Cu2NiF4 [Imma]; r2SCAN; largest local spin magnetic moment μ_spin: 1.720 Bohr magnetons
InSb [Immm], -1.5% biaxial strain in the (100) plane; PBE; calculated energy gap: 0.00 eV; vs observed: unstrained InSb (zinc blende, F-43m): band gap = 0.17 eV (300 K, FTIR transmittance)
Ta2ZnSn [Pmmm]; PBE (remark: doubtful); mean Fermi velocity ⟨v_F⟩: 4.358 10⁵ m/s
ScSbSe2Te [R3m], +1.5% uniaxial strain along [1-100]; r2SCAN+rVV10; m_e*: 0.71 m_e
WReS3Se, two-dimensional (2D) nanosheet, +3% uniaxial strain in its plane, at right angles to a shortest lattice vector; MS2; density of states N(E) averaged over approximately E_F ± 0.2 eV: 0.512 states/eV per atom
Cu2InGaSe4 [I-4], -1.5% biaxial strain in the (100) plane; PBE; elastic strain energy: 2.080 meV atom⁻¹; mean in-plane stress σ_∥ (positive = tensile): -0.930 GPa
Si3Sb4 [I-43d]; WC (remark: doubtful: it includes the strain energy of another functional's geometry); formation energy from the elements: 0.33 eV atom⁻¹
AlBNP [P-6m2], +1.5% shear strain between [1-100] and [11-20]; PBE+D3(BJ) (remark: doubtful); average high-frequency dielectric constant: 11.30
Ba3V2O7 [I4/mmm]; PBE; bulk modulus K: 111 GPa
Zn3SSe2 [P3m1], -0.5% uniaxial strain along [1-100]; LDA; hole effective mass (harmonic mean over directions): 0.248 m_e; elastic strain energy: 0.146 meV atom⁻¹; uniaxial stress (+ tensile, − compressive): -0.451 GPa
Mg2Au3Zn [R-3m]; PBEsol; density of states N(E) averaged over approximately E_F ± 0.2 eV: 0.355 states/eV per atom
cubic hafnium oxide [Fm-3m]; PET-MAD-S 1.6 (machine-learned potential); cell volume per atom: 10.8 A^3/atom; vs observed: volume = 11.15 Å³/atom (diffraction)
defect chalcopyrite mercury gallium selenide; PBEsol (remark: without LO-TO splitting); maximum zone-center phonon frequency (no LO-TO splitting): 254 cm-1
PdCo2MnNi4 [P-4m2]; r2SCAN; net magnetic moment μ: 1.31 Bohr magnetons per atom
MgZnSe2 [R3m]; PBEsol; unit-cell parameter a: 4.082 Å; c-axis lattice parameter: 20.13 Å; theoretical density: 4.247 g/cm3; mean nearest-neighbour distance: 2.472 Å
Hf3W2Si3 [P6_3/mcm]; optB88-vdW (remark: doubtful: it includes the strain energy of another functional's geometry); formation energy from the elements: -0.53 eV atom⁻¹
VWO5 [Pmn2_1], +2.4% biaxial strain in the (001) plane; PBEsol; density of states N(E) averaged over approximately E_F ± 0.4 eV: 0.220 states/eV per atom; spin polarization P close to the Fermi level: 64.52 %; largest local spin magnetic moment μ_spin: 0.719 Bohr magnetons; elastic strain energy: 11.34 meV atom⁻¹; mean in-plane stress σ_∥ (positive = tensile): 5.942 GPa
Sn3SiO8 [Pmmm]; PBEsol; theoretical density: 6.353 g/cm3; mean nearest-neighbour distance: 1.949 Å; unit-cell parameter a: 3.097 Å; unit-cell edge length b: 6.520 Å; c-axis lattice parameter: 6.631 Å; avg. NN distance at the Si site (6 neighbors): 1.903 Å
Pb3CoRhO6 [C2/c]; r2SCAN; net magnetic moment μ: 0.36 Bohr magnetons per atom
α-Sn2P2O7 [P21/c], -1.5% biaxial strain in the (001) plane, other dimensions held; LDA; elastic strain energy: 2.239 meV atom⁻¹; mean in-plane stress σ_∥ (positive = tensile): -1.768 GPa
CaPd2As2 [I4/mmm]; PBEsol; density of states N(E) averaged over approximately E_F ± 0.2 eV: 0.364 states/eV per atom; free-carrier plasma energy averaged over all directions: 4.957 eV; ω_p (basal plane): 4.380 eV; Drude plasma frequency for light polarized along c: 5.945 eV; mean ρ_0 × λ over crystal directions: 14.14 10⁻¹⁶ Ω m²; bulk resistivity × MFP, basal plane: 17.37 10⁻¹⁶ Ω m²
Fe7Pt8Ni [Cmmm], -1% biaxial strain in the (001) plane; MACE-MPA-0 (machine-learned potential); elastic strain energy: 3.133 meV atom⁻¹; mean in-plane stress σ_∥ (positive = tensile): -3.585 GPa
NiMgTi2O6 [R3]; PBEsol; net magnetic moment μ: 0.20 Bohr magnetons per atom
rutile titanium dioxide, at 5 GPa; PBE; static relative permittivity: 557.9; vs observed: TiO2 (rutile, P42/mnm) at ambient pressure: static permittivity = 100 (ceramic)